[r2SCAN+D4] orthorhombic BiThO6I [Pbca, orthorhombic]: volume per atom = 15 Å³/atom
[DD-r2SCANH with spin-orbit coupling] tetragonal CsHICl [P4/mbm, tetragonal]: theoretical band gap E_g = 5.8 eV
[r2SCAN, averaged at 300 K] rhombohedral Hg2Ca3I6 [R-3m, rhombohedral]: average hole effective mass = 8.04 m_0
[r2SCAN, from the optical spectrum] Al6PbSi4 [R-3c]: conduction-electron plasma energy = 4.97 eV
[DD-r2SCANH with spin-orbit coupling] monoclinic MgTeO4 [P2/c, monoclinic]: bandgap difference (lowest direct − fundamental, DD-r2SCANH) = 0.11 eV
[r2SCAN meta-GGA] hexagonal RhThSb [P6_3mc, hexagonal]: ρ = 9.96 g/cm³, cohesive energy of the solid = 5.66 eV per atom, DOS at the Fermi level = 0.363 per eV per atom
[HSE06 hybrid DFT] trigonal CaB6N6Cl2 [P3, trigonal]: theoretical smallest direct band-gap energy E_g,dir = 4.83 eV
[r2SCAN+rVV10] orthorhombic Al6NaGe [Cmcm, orthorhombic]: max. eigenvalue of the ω_p tensor = 7.33 eV, range of the plasma energy ħω_p over all directions (highest minus lowest) = 6.21 eV
[r2SCAN+rVV10] monoclinic lithium aluminum iodide [Pc, monoclinic]: largest longitudinal piezoelectric stress constant = 0.10 C/m2, maximum d_33 over all orientations = 6.8 pC/N, maximum piezoelectric voltage constant g_33 = 170.0 mV m/N, maximum shear piezoelectric coefficient over all crystal orientations = 15.2 pC/N, d_h = 1.5 pC/N, maximum piezoelectric coupling k² of a plate's thickness-extension mode = 1.0 %
[r2SCAN, averaged at 300 K] CaGeS2 [P21/m]: average hole effective mass = 0.34 m_0
[r2SCAN meta-GGA] β-niobium(V) oxynitride (remark: without LO-TO splitting): highest Γ-point phonon frequency = 809 cm^-1
[G0W0 with spin-orbit coupling] hexagonal SnNaAs [P6_3mc, hexagonal]: theoretical band gap E_g = 0.9 eV [expt.: band gap 0.65 eV (powder, diffuse reflectance)]
[Boltzmann equation in PET-MAD (on a structure that the potential relaxed and DFT didn't)] SrGeP2O8 [P-3], temperature: 300: phonon mean free path at 50% cumulative lattice thermal conductivity at 300 K (BTE, machine-learning potential) = 3.7 nm
[r2SCAN+rVV10] orthorhombic PbSrI4 [Pmc2_1, orthorhombic]: net spin moment = 0.0 μ_B/atom
[r2SCAN meta-GGA] MgAg2Zn [Fm-3m]: minimum over directions of the r2SCAN phonon-limited resistivity ρ at 300 K = 4.79 μΩ·cm, r2SCAN electrical resistivity anisotropy ratio (max/min) = 1, resistivity due to phonon scattering at 77 K, calculated with Ziman's formula = 0.97 μΩ·cm, r2SCAN phonon-limited TCR at 300 K = 0.35 % per K, τ_Drude (300 K, r2SCAN) = 12.8 fs, Drude plasma frequency calculated with r2SCAN = 8.94 eV
[r2SCAN meta-GGA] orthorhombic magnesium difluoride [Pbcn, orthorhombic]: ρ = 3.22 g/cm³, decomposition energy (negative if stable) = 7 meV/atom, cohesive energy of the solid = 4.98 eV per atom [expt.: MgF2 (P42/mnm): density 3.18 g/cm³ (Irtran-1), cohesive energy 363.7 kcal/mol (298 K)]
[r2SCAN+rVV10] Sc2Cr2Se3S3 [R3]: ρ = 4.30 g/cm³, decomposition energy (negative if stable) = 89 meV/atom, cohesive energy of the solid = 4.76 eV per atom
[G0W0 from r2SCAN (with r2SCAN's spin-orbit coupling added)] rhombohedral Ca2SbI [R-3m, rhombohedral]: theoretical minimum direct band gap (G0W0+SOC) = 2.37 eV, theoretical G₀W₀+SOC gap difference E_g(direct) − E_g(fundamental) = 0.19 eV
[r2SCAN meta-GGA] DyTaOs2 [Fm-3m]: ΔH_f = -0.3 eV per atom
[PBEsol, at 300 K with vibrations] hexagonal CuErSi [P6_3/mmc, hexagonal]: mean atomic volume at T = 300 K from the PBEsol functional with lattice vibrations = 17.61 Å³/atom [expt.: volume 17.96 Å³/atom (diffraction)]
[r2SCAN meta-GGA] KHgBi [F-43m]: ΔH_f = -0.3 eV per atom
[r2SCAN+rVV10] monoclinic Y2PbBr4Cl4 [C2/m, monoclinic]: ε_s = 9
[HSE06 hybrid DFT] orthorhombic caesium tetrachlorozincate [Pnma, orthorhombic]: theoretical smallest direct band-gap energy E_g,dir = 6.17 eV
[r2SCAN meta-GGA] trigonal barium copper tin sulfide [P3_121, trigonal]: ρ = 4.58 g/cm³, decomposition energy (negative if stable) = -14 meV/atom, cohesive energy of the solid = 4.08 eV per atom [expt.: BaCu2SnS4 (trigonal, P31): density 4.616 g/cm³ (X-ray density from lattice parameters)]